Calculated properties

Task: estimate the DFT (PBE) result for Hf2ZrTiN4 (space group P2/m).
Answer: E_form -1.7 eV atom⁻¹

Q: What does DFT (PBE) give for SbPbS2 (space group P63/mmc) (remark: without LO-TO splitting)?
A: The highest Γ-point phonon frequency is 289 1/cm.

Task: estimate the RPBE result for Pt2MnGa (space group Fm-3m).
Answer: volume 15 Å³/atom

Q: What does GFN1-xTB (tight binding) give for InB7N4P4 (space group Pmm2) (remark: without LO-TO splitting)?
A: The highest Γ-point phonon frequency is 1128 1/cm.

Task: estimate the DFT (PBEsol) result for NbWCo4 (space group F-43m) ([001] axis strained uniaxially by -3%).
Answer: density of states N(E) averaged over approximately EF ± 0.2 eV 1.676 states/eV per atom, DOS spin polarization near EF -3.07 %, strain energy per atom 10.02 meV/atom and applied uniaxial stress (σ > 0 for tension) -9.315 GPa

Task: estimate the DFT (r2SCAN) result for CsTl2FeF6 (space group Fm-3m).
Answer: magnetization M 0.5 Bohr magnetons per atom

Q: What does PET-OMAD-S (machine-learned potential) give for Sn4ZnSe5 (space group I4/mmm) (at p = 3 GPa)?
A: The volume is 24 Å³/atom.

Task: estimate the PBE+U result for Ba2CrAlO5 (space group Imma).
Answer: E_form -3.0 eV atom⁻¹

Task: estimate the DFT (PBEsol) result for SnSiGe2 (space group P3m1) (P3m1 order with 17% unlike pairs).
Answer: ΔE relative to the P3m1 ordered structure (33% unlike pairs) -0.084 meV/atom

Q: What does DFT (r2SCAN) give for MnSnSe3 (space group R3) (AFM, alternating (0001) planes)?
A: The density of states N(E) averaged over approximately EF ± 0.2 eV is 0.470 states/eV per atom, the DOS spin polarization near EF is -48.20 % and the largest local magnetic moment (spin contribution) is 4.283 μ_B.

Task: estimate the DFT (PBE) result for TaV3O8 (space group Cmmm) (biaxial ε∥ = +0.8%, (100) plane) (remark: doubtful: the average over energy may be far from the value at the Fermi level itself, and can even change the other way).
Answer: density of states N(E) averaged over approximately EF ± 0.4 eV 0.427 states/eV per atom and DOS spin polarization near EF 98.08 %

Q: What does revPBE give for CeBrCl2 (space group Pm)?
A: The largest local magnetic moment (spin contribution) is 0.945 μ_B.

Q: What does vdW-DF-C09 give for GeSnSTe (space group P4/mmm) (at 8 GPa) (remark: doubtful: the gap is so narrow that the bands may be crossed or inverted)?
A: The theoretical minimum direct energy gap is 0.262 eV.

Q: What does r2SCAN+rVV10 give for BN (space group P-6m2)?
A: The lowest zone-centre optic mode frequency (negative when imaginary) is 53.07 1/cm.

Task: estimate the DFT (PBEsol) result for ordered Hg0.5Zn0.5Se (space group R3m) (+2% (0001) biaxial strain, out-of-plane dimension fixed).
Answer: mean NN distance 2.524 angstrom, distance from zinc to the closest atom in its first coordination shell 2.450 angstrom and longest Zn bond length in the first coordination shell 2.543 angstrom

Q: What does HSE06@PBE give for Sr4As2O (space group I4/mmm) ([110] axis strained uniaxially by +3%)?
A: The theoretical minimum direct energy gap is 2.009 eV.

Task: estimate the LDA+U result for SrCaNb2O6 (space group Imm2).
Answer: density of states N(E) averaged over approximately EF ± 0.2 eV 0.289 states/eV per atom

Q: What does DFT (PBEsol) give for PbRu3O8 (space group C2/m)?
A: The distance from oxygen to the closest atom in its first coordination shell is 1.907 angstrom and the longest O bond length in the first coordination shell is 2.361 angstrom.

Task: estimate the DFT (PBE) result for CdS (space group P63mc).
Answer: volume 26 Å³/atom
Experimentally, CdS (F-43m) has a volume of 24.81 Å³/atom (diffraction).

Task: estimate the DFT (r2SCAN) result for a 2D slab of C (in-plane εxx = εyy = -1.6%).
Answer: theoretical bandgap 0.0 eV

Q: What does DFT (LDA) give for In2PAs (space group P-4m2) (-1% uniaxial strain along [001])?
A: The strain energy per atom is 0.411 meV/atom and the applied uniaxial stress (σ > 0 for tension) is -0.505 GPa.

Task: estimate the PBE+U result for EuRh2Zn10 (space group Cmcm).
Answer: E_form -0.3 eV atom⁻¹

Task: estimate the PW91+SOC result for purple plague (AuAl2) (space group Fm-3m) (on the lattice of AuGa2).
Answer: density of states N(E) averaged over approximately EF ± 0.2 eV 0.314 states/eV per atom and mean carrier speed at the Fermi energy 10.11 10⁵ m/s

Q: What does MACE-MPA-0 (machine-learned potential) give for WMoO6 (space group P4/mmm)?
A: The VRH shear modulus G is 111.2 GPa, the VRH Young's modulus is 281.6 GPa, the elastic stiffness constant C11 is 518.8 GPa, the elastic stiffness constant C12 is 42.56 GPa, the elastic stiffness constant C13 is 40.71 GPa and the elastic stiffness constant C33 is 518.6 GPa.

Q: What does DFT (PBE) give for HfV2MoN4 (space group P2/m) (biaxial ε∥ = -0.8%, (001) plane)?
A: The unit-cell parameter a is 4.923 angstrom, the lattice parameter b is 2.863 angstrom, the c is 5.579 angstrom, the density is 9.130 g/cc, the mean NN distance is 2.133 angstrom and the distance from vanadium to the closest atom in its first coordination shell is 2.128 angstrom.

Task: estimate the PET-OMAD-S (machine-learned potential) result for Al2GaP2As (space group P3m1) (+3% (10-10) biaxial strain, out-of-plane dimension fixed).
Answer: strain energy per atom 20.46 meV/atom and direction-averaged in-plane stress σip (positive for tension) 4.857 GPa

Q: What does DFT (PBE) give for TiNbRu2 (space group P4/mmm)?
A: The E_form is -0.5 eV atom⁻¹.

Task: estimate the DFT (PBE) result for ordered Sc0.75In0.25N (space group C2/m) (at p = 4.5 GPa).
Answer: longest Sc bond length in the first coordination shell 2.278 angstrom and relative volume variation -2.253 %

Q: What does DFT (LDA) give for Ta4InTe4Se4 (space group F-43m)?
A: The theoretical bandgap is 0.0 eV.

Task: estimate the DFT (PBE) result for SnGeSi2O8 (space group C2) (remark: doubtful: it includes the strain energy of another functional's geometry).
Answer: E_form -2.1 eV atom⁻¹

Q: What does PBEsol+D3(BJ) give for Rb2LiBiCl6 (space group P4/mmm) (at the lattice parameters of Cs2LiBiCl6)?
A: The average electron effective mass is 0.21 mₑ.

Task: estimate the DFT (LDA) result for Cr2OSe (space group P-4m2) (spin-unpolarized).
Answer: volume 13 Å³/atom